Calculated properties

trigonal SrMg₂Bi₂ (P3̄m1) / TPSS / CBM effective mass 0.04 m_e
monoclinic Co₂PtNiSi₄ (Pm) / TPSS / computed VBM–CBM gap 0.00 eV
GeBiSbTe4, sheet, +2% uniaxial strain in its plane, at right angles to a shortest lattice vector / GGA-PBE / electron affinity (EA) 4.33 eV
TaWN2 (Imm2), +0.5% biaxial strain in the (001) plane / GGA-PBE / largest Ta–ligand distance in the first coordination shell 2.226 angstrom / ε_⊥ (normal to the (001) plane) -0.295 %
cubic CsI (caesium iodide) (Fm3̄m) / PET-OMAD-S+D3(BJ) (machine-learned potential) / modulus of rigidity (Hill average) 4.17 GPa / Hill-averaged Young's modulus 11.22 GPa / elastic stiffness constant C11 32.29 GPa / elastic stiffness constant C12 1.87 GPa / elastic stiffness constant C44 1.03 GPa / ν_VRH 0.344; vs experiment: CsI (CsCl type, Pm-3m): shear modulus 7.37 GPa (286 K, Hill average from single-crystal constants, ultrasonic pulse), Poisson's ratio 0.26; CsI (cubic, Pm-3m): Young's modulus 18 GPa (293 K, polycrystal average from single-crystal data)
trigonal Y₂PTe₂S (P3̄m1), at 8 GPa / GGA-PBE / atomic volume 22.2 Å³ per atom
rhombohedral Pb₂ZrTiO₆ (lead zirconate titanate 50/50) (R3m) / GGA-PBEsol / E − E(Amm2) -5.12 meV/atom
trigonal TiMo₃Se₄Te₄ (P3m1) / PBE+rVV10L / electronic DOS in a window of about ±0.4 eV centered on the Fermi energy 0.339 states/eV per atom
NbOI2 (C2) / MACE-MPA-0+D3(BJ) (machine-learned potential) (remark: without LO-TO splitting) / maximum zone-center phonon frequency (no LO-TO splitting) 431 cm-1; vs experiment: highest zone-centre phonon 612 cm⁻¹ (Raman)
hexagonal Y₂OTe₂ (P6̄m2), -1% uniaxial strain along [0001] / AM05 / energy relative to the unstrained structure 1.514 meV/atom / σ_uniaxial (tensile > 0) -1.743 GPa
monoclinic HfPtS₄ (P2/m), -1.5% uniaxial strain along [001] / HSE06@PBE / computed E_g (direct) 1.726 eV
BaSrHfZrO6 (R-3m) / GGA-PBEsol / computed VBM–CBM gap 3.36 eV
cubic Sr₂HfZrO₆ (Fm3̄m) / GGA-PBE / computed E_g (direct) 3.527 eV
cubic Li₅SbO (F4̄3m) / GGA-PBEsol / crystallographic density D_x 2.508 g/cc / average nearest-neighbor distance 2.109 angstrom / cell parameter a 7.701 angstrom / ⟨d⟩ from the Sb site to its 16 NNs 3.227 angstrom
orthorhombic WFe₂B₃ (Cmcm) / GGA-PBE / crystallographic density D_x 10.27 g/cc / average nearest-neighbor distance 1.962 angstrom / cell parameter a 3.113 angstrom / cell length b 7.816 angstrom / cell parameter along the c axis 8.721 angstrom
trigonal Cd₂Zn₂S₃Se (P3m1) / Stillinger-Weber (force field) / bulk modulus B 74 GPa
fcc elemental potassium / GGA-PBEsol (remark: doubtful) / atomic volume 71.0 Å³ per atom; vs experiment: K (Im-3m): volume 71.77 Å³/atom (66 K, diffraction)
trigonal SnPtS₄ (P3m1) / PBE+D3(BJ) / lowest optical-branch frequency at the BZ center (negative for an imaginary mode) 29.66 cm-1 / average high-frequency dielectric constant 10.83 / direction-averaged n(0) 3.291
rhombohedral Hf₂CN (R3̄m), +1% uniaxial strain along [100] / GGA-PBE / avg. transverse strain ε_T -0.212 %
hexagonal WCr₃N₄ (P6̄m2) / MACE-MPA-0 (machine-learned potential) / heat of formation -0.43 eV/atom
β-AuCd / GGA-PBE / atomic volume 19.5 Å³ per atom; vs experiment: volume 18.30 Å³/atom (diffraction)
trigonal HgZn₂S₃ (P3m1), -1% biaxial strain in the (0001) plane / PET-MAD-S 1.6 (machine-learned potential) / energy relative to the unstrained structure 1.556 meV/atom / mean in-plane normal stress in the tension-positive convention -1.183 GPa
orthorhombic Te₂MoS₉ (Cmmm) / GGA-PBE / crystallographic density D_x 3.093 g/cc / average nearest-neighbor distance 2.350 angstrom / cell parameter a 8.103 angstrom / cell length b 17.20 angstrom / cell parameter along the c axis 4.927 angstrom / ⟨d⟩ from the S site to its 2 NNs 2.372 angstrom
monoclinic CoNi₃Si₈ (C2/m), +2% biaxial strain in the (100) plane / GGA-PBEsol / atomic volume 13.2 Å³ per atom
trigonal CrMoN₂ (P3m1), +1.5% shear strain between [11-20] and [0001] / SevenNet-0 (machine-learned potential) / energy relative to the unstrained structure -5.280 meV/atom / τ_shear 2.348 GPa
Au (gold) / GGA-PBE / electronic DOS in a window of about ±0.2 eV centered on the Fermi energy 0.292 states/eV per atom / Fermi velocity averaged over the Fermi surface 13.23 10⁵ m/s / modulus of rigidity (Hill average) 18.32 GPa / Hill-averaged Young's modulus 52.67 GPa / elastic stiffness constant C11 154.8 GPa / elastic stiffness constant C12 133.4 GPa; vs experiment: shear modulus 28 GPa (hard), Young's modulus 78 GPa (fcc), C11 186 GPa (single crystal, 298 K, adiabatic), C12 161 GPa
trigonal InYO₃ (P3m1), on the lattice of LaYO3 / GGA-PBEsol (remark: doubtful) / average high-frequency dielectric constant 5.829 / direction-averaged n(0) 2.414
trigonal Zr₂Ta (P3m1) / LDA / electronic DOS in a window of about ±0.4 eV centered on the Fermi energy 1.477 states/eV per atom
orthorhombic GaAlB₂As₄ (Pmm2) / GGA-PBE / electronic DOS in a window of about ±0.2 eV centered on the Fermi energy 0.304 states/eV per atom
tetragonal AlBP₂ (P4̄m2) / r²SCAN / atomic volume 15.8 Å³ per atom
monoclinic Ag₃VO₄ (silver orthovanadate) (C2/c) / PBE+U / largest local magnetic moment (spin contribution) 0.000 μB
monoclinic CdSn₂O₃ (C2/m), +1.2% uniaxial strain along [010] / GGA-PBEsol / CBM effective mass 0.45 m_e